Simulation summary

crystal & symmetry & case & functional & volume [Å³/atom] & expt. \\
\hline
Ti4C2SnP & P-6m2 & - & optB88-vdW & 14.0 & - \\
Sc3NiGa2Al3 & P-62m & - & SCAN & 16.9 & - \\
Li2HgSiSSe3 & Cm & - & DFT-HSE06 & 23.1 & - \\
RbKMgH4 & I4mm & - & r²SCAN+D3(BJ) & 16.0 & - \\
WTi5C6 & P-6m2 & - & optB88-vdW & 10.8 & - \\
ScGe & Cmcm & +0.8% biaxial strain in the (001) plane & DFT-PBEsol & 18.8 & - \\
rutile HfO2 & - & - & DFT-r2SCAN & 12.4 & HfO2 (P21/c): volume = 11.53 Å³/atom (diffraction) \\
NiAl2 & P21/m & - & DFT-PBEsol & 13.3 & - \\